Crystal & Symmetry & Functional & Bulk modulus K [GPa] & measured \\
\hline
La4SbO4Cl & Cmmm & r2SCAN & 67 & - \\
palladous bromide & No. 62 & r2SCAN & 9 & - \\
ZnReN3 & R3c & r2SCAN & 174 & - \\
hafnium titanate & No. 2 & r²SCAN+rVV10 & 178 & HfTiO4 (columbite-type (alpha-PbO2), disordered cations, Pbcn): bulk modulus 147 GPa (ceramic, 300 K, high-pressure x-ray diffraction) \\
TiV4Al2C3 & R-3m & r2SCAN & 193 & - \\
Cu1 La1 O2 & No. 205 & r²SCAN+U & 96 & Cu1 La1 O2 (delafossite, R-3m): bulk modulus 154 GPa (powder, 298 K, 3rd-order Birch-Murnaghan fit, high-pressure XRD) \\
Y2BC2 & I4/mmm & PBEsol & 123 & - \\
Li2 Na5 Te2 & No. 129 & r2SCAN & 14 & - \\
As2 Br1 Ga2 H1 & No. 160 & r²SCAN+rVV10 & 39 & - \\
AlGe2As & Pmm2 & r2SCAN & 73 & - \\
As2 Bi1 Cd2 La1 Li2 Sb1 Sc1 & No. 156 & r2SCAN & 55 & - \\
B4 Mg3 O1 & No. 164 & r2SCAN & 155 & - \\
Hg5 Na1 & No. 191 & r2SCAN & 26 & - \\
In1 Pt6 Sc1 & No. 225 & r2SCAN & 219 & - \\
cubic perovskite calcium titanium trioxide & - & r2SCAN & 195 & CaTiO3 (orthorhombic perovskite, Pnma): bulk modulus 170.9 GPa (single crystal, single-crystal XRD equation of state) \\
B2 F2 O7 P2 & No. 143 & r2SCAN & 33 & - \\
CsRbCdSnTe4 & Fdd2 & r²SCAN+rVV10 & 14 & - \\
C1 Cu1 Ta2 & No. 194 & PBEsol & 217 & - \\
Li11O6 & P63/mmc & r2SCAN & 84 & - \\
C1 Lu2 Tl1 & No. 194 & r2SCAN & 82 & - \\
sodium auride & No. 194 & r²SCAN+rVV10 & 36 & - \\
Ba2 Nb10 O32 Ta5 & No. 2 & r2SCAN & 142 & - \\
K3TeSe2Cl & Amm2 & r²SCAN+rVV10 & 19 & - \\
Cu1 Na2 O4 Ti1 & No. 2 & r²SCAN+U & 104 & - \\